{"compound": "Al₂SeS", "system": "isolated sheet, -1% biaxial strain in its plane", "method": "GGA-PBE", "remark": "doubtful", "electron effective mass [m_0]": 0.56}
{"compound": "HfTaTiVSi8", "space_group": "Cm", "system": "-1% uniaxial strain along [010]", "method": "GGA-PBE", "mean density of states in a window of roughly ±0.4 eV centred on EF [states/eV per atom]": 0.440}
{"compound": "gray antimony (Sb)", "system": "at 3 GPa", "method": "PET-OMat-S (machine-learned potential)", "lowest optical phonon frequency at Γ (imaginary shown as negative) [cm-1]": 102.8}
{"compound": "WZ InP", "method": "DFT-LDA", "c33 [GPa]": 138.3, "c44 [GPa]": 27.58, "VRH Poisson's ratio": 0.296, "Vickers hardness predicted by an empirical model [GPa]": 5.048, "longitudinal wave velocity of the polycrystalline aggregate [km/s]": 4.869, "transverse acoustic velocity vT in polycrystalline form [km/s]": 2.622, "expt.": "InP (F-43m): Vickers hardness = 530 kgf/mm² (single crystal), longitudinal speed of sound = 5.16 km/s, transverse speed of sound = 3.08 km/s; InP (zincblende, F-43m): Poisson's ratio = 0.369 (300 K, stress and strain within {111} plane; derived from measured elastic constants, ultrasonic wave velocity)"}
{"compound": "RuCoNiSi₆", "space_group": "P3m1, trigonal", "system": "+6.75% shear strain between [0001] and [1-100]", "method": "DFT-LDA", "mean density of states in a window of roughly ±0.2 eV centred on EF [states/eV per atom]": 0.365}
{"compound": "Sn₆S", "space_group": "P3̄1c, trigonal", "system": "+0.5% biaxial strain in the (0001) plane", "method": "rev-vdW-DF2", "mean density of states in a window of roughly ±0.4 eV centred on EF [states/eV per atom]": 0.519, "average in-plane stress (tensile positive) [GPa]": 0.404}
{"compound": "Mo₄S₃Se₃Te₂", "space_group": "P3m1, trigonal", "method": "DFT-LDA", "remark": "doubtful: the gap is so narrow that the bands may be inverted", "electron effective mass [m_0]": 0.58}
{"compound": "Nb₄Zn₃Al₆Si₃", "space_group": "Pmm2, orthorhombic", "system": "-1% biaxial strain in the (010) plane", "method": "GGA-PBEsol", "calculated band gap [eV]": 0.00}
{"compound": "Co3Ni2Si10", "space_group": "C2/m", "system": "-4.5% biaxial strain in the (001) plane", "method": "GGA-PBEsol", "calculated band gap [eV]": 0.00}
{"compound": "HfPtS₄", "space_group": "C2/m, monoclinic", "method": "DFT-LDA", "remark": "doubtful: it includes the strain energy of another functional's geometry", "formation energy [eV atom⁻¹]": -1.11}
{"compound": "2H-GaP", "system": "+1.5% biaxial strain in the (0001) plane", "method": "GGA-PBE", "remark": "doubtful", "one-third of the trace of the high-frequency dielectric tensor": 10.57, "expt.": "unstrained GaP (zincblende, F-43m): electronic permittivity = 9.04"}
{"compound": "Mo₄Se₃Te₅", "space_group": "Pm, monoclinic", "method": "GGA-PBE", "mean density of states in a window of roughly ±0.4 eV centred on EF [states/eV per atom]": 0.341}
{"compound": "InAl₃N₄", "space_group": "P3m1, trigonal", "system": "at 6 GPa", "method": "GGA-PBE", "reciprocal of the direction-averaged inverse hole effective mass [m_0]": 0.754}
{"compound": "NbMnB₂", "space_group": "Amm2, orthorhombic", "system": "no spin", "method": "GGA-PBEsol", "remark": "doubtful: it includes the strain energy of another functional's geometry", "E − EFM (FM-initialized reference) [meV per Mn atom]": 177.9}
{"compound": "MnFe", "space_group": "Pm3̄m, cubic", "system": "-1.5% uniaxial strain along [111]", "method": "MACE-MPA-0 (machine-learned potential)", "elastic strain energy [meV atom⁻¹]": 2.546, "uniaxial tensile stress (negative in compression) [GPa]": -5.034}
{"compound": "ScTaO₄", "space_group": "P4̄m2, tetragonal", "system": "at 3 GPa", "method": "mBJ", "calculated smallest valence-to-conduction band gap at the same k-point [eV]": 4.413}
{"compound": "Sr2AuGaO4", "space_group": "P4/mmm", "system": "on the lattice of Ca2AuGaO4", "method": "GGA-PBE", "mean nearest-neighbour (NN) spacing [angstrom]": 2.210, "Sr-site bond length averaged over the 8 nearest neighbours [angstrom]": 2.617}
{"compound": "CdI2-type HfS₂", "method": "LDA+SOC", "calculated band gap [eV]": 0.65, "expt.": "band gap = 1.99 eV (1T, CdI2-type, 300 K, optical absorption)"}
{"compound": "CdZn₂S₃", "space_group": "P3m1, trigonal", "method": "revPBE+D3(BJ)", "reciprocal of the direction-averaged inverse hole effective mass [m_0]": 0.517}
{"compound": "Hf₃P₂Se₂S", "space_group": "Amm2, orthorhombic", "system": "at 3 GPa", "method": "GGA-PBE", "cell length a [angstrom]": 3.481, "unit-cell edge length b [angstrom]": 12.49, "unit cell dimension c [angstrom]": 7.267, "volumetric mass density [g/cm3]": 8.280, "mean nearest-neighbour (NN) spacing [angstrom]": 2.572, "shortest Se–neighbor distance in the first coordination shell [angstrom]": 2.574}
{"compound": "Ga₂NP", "space_group": "P3m1, trigonal", "method": "GGA-PBEsol", "lowest optical phonon frequency at Γ (imaginary shown as negative) [cm-1]": 88.85}
{"compound": "BN", "space_group": "Fmm2, orthorhombic", "system": "-1% uniaxial strain along [010]", "method": "TASK", "calculated band gap [eV]": 4.85, "expt.": "unstrained BN (phase not stated): band gap = 6.4 eV (300 K, indirect)"}
{"compound": "VTa", "space_group": "R3̄m, rhombohedral", "method": "DFT-LDA", "mean density of states in a window of roughly ±0.2 eV centred on EF [states/eV per atom]": 1.803, "average Fermi velocity [10⁵ m/s]": 3.672}
{"compound": "VCrCl₆", "system": "isolated sheet, -0.5% uniaxial strain in its plane, at right angles to a shortest lattice vector", "method": "r²SCAN", "max. atomic spin moment ms [μB]": 2.948}